Simulation summary

CsRbPdSe2 (Imm2), (010) surface, t_film = 15.2 Å / TM / electron affinity χ: 3.23 eV
Pb3SeTe2 (Pmmn), (100) surface, 8.9 Å film / HSE06 / electron affinity χ: 3.59 eV
SrBiF5 (C2/c), (110) surface, t_film = 8.4 Å / r2SCAN / electron affinity χ: 1.64 eV
CdSn2S3 (Imm2), 2D slab, 1 ML / mBEEF / electron affinity χ: 3.44 eV
Sr2Ag2ZrS5 (C2/m), (010) surface, t_film = 5.8 Å / r2SCAN / electron affinity χ: 4.43 eV
MgBeSn2As4 (I-4), (100) surface, t_film = 14.4 Å / r²SCAN+D3(BJ) / electron affinity χ: 3.70 eV
ScBiO4 (P2/c), (001) surface, t_film = 8.0 Å / HISS / electron affinity χ: 5.77 eV
molybdenum(IV) telluride, 2D slab / LDA / electron affinity χ: 4.17 eV
NbS2Br2 (C2/m), 2D slab, 3-layer slab / rVV10 / electron affinity χ: 4.31 eV
Bi2Ge2O7 (C2/m), (110) surface, 5.7 Å film / r2SCAN / electron affinity χ: 3.58 eV
YO2 (C2/m), (010) surface, t_film = 7.4 Å / r2SCAN / electron affinity χ: 1.04 eV
Ge5Si (C2/m), (001) surface, H-terminated 10.2 Å slab / LDA / electron affinity χ: 3.72 eV
RbIF, thin film exposing the (101) face, about 8 Å thick, orientation given in the ordered crystal's axes, with cesium in place of the outermost rubidium / LDA / electron affinity χ: 2.64 eV
InSbSe3, point defect Pb_In in a sheet, dopant: Pb, 14.3% / HSEsol (remark: doubtful) / electron affinity χ: 5.25 eV
Cs2Rb2HgBi2 (R-3m), (11-20) surface, t_film = 9.5 Å / r2SCAN / electron affinity χ: 2.24 eV
Cs2PdSb2 (Cmcm), (010) surface, t_film = 22.6 Å / LAK / electron affinity χ: 1.39 eV
Li2TlAsI6, thin film exposing the (11-20) face, approximately 11 Å thick, indexed in the unit cell of the ordered structure / TM / electron affinity χ: 4.32 eV
ordered MoS0.6Se1.4 (Cm), 2D slab, 1 ML / HSE06+D3(BJ) (remark: doubtful) / electron affinity χ: 3.97 eV
AgSCO3F3 (R-3), 2D slab, 2-layer slab / rev-vdW-DF2 / electron affinity χ: 4.22 eV
CsYCdBr6 (P312), (11-20) surface, t_film = 10.7 Å / r2SCAN / electron affinity χ: 3.34 eV
TiSnS3Se, point defect Sn_Ti⁰ (next to 4 S and 2 Se) in a sheet, 36 atoms/cell / LDA (remark: doubtful) / electron affinity χ: 5.84 eV
monoclinic caesium tin chloride, (001) surface, t_film = 23.0 Å / PBEsol / electron affinity χ: 3.27 eV [measured: CsSnCl3 (Pm-3m): electron affinity 3.47 eV (film, IPES aligned with DFT DOS)]
BeCd3S2Te2 (R3m), (11-20) surface, t_film = 10.5 Å / HSE06 / electron affinity χ: 3.75 eV
ordered LaP0.2As0.8 (Immm), (100) surface, t_film = 4.3 Å / PBEsol / electron affinity χ: 2.59 eV
RaPo (Fm-3m), (001) surface, t_film = 14.6 Å / TASK / electron affinity χ: 0.99 eV
In4PAsSb2 (P3m1), (11-20) surface, 11.0 Å film / HSE06 / electron affinity χ: 3.85 eV
Ag2AlBSe4 (I-4), (100) surface, 5.8 Å film / mBEEF / electron affinity χ: 4.48 eV
Hg2ZnSTe2 (I-4m2), (100) surface, t_film = 6.5 Å / PBEsol / electron affinity χ: 4.25 eV
Ga3PAs2, thin film exposing the (010) face, t_film ≈ 10 Å, surface ∥ parent {10-10}_hex / PBEsol+D3(BJ) / electron affinity χ: 3.85 eV
MgZrN2 (I41/amd), (110) surface, t_film = 11.0 Å / HISS / electron affinity χ: 2.27 eV
ordered HfS1.5Te0.5 (C2/m), 2D slab, 1 ML / HSE06+D3 / electron affinity χ: 4.83 eV
Na2CuF4 (P21/c), (010) surface, t_film = 13.8 Å / r2SCAN / electron affinity χ: 3.82 eV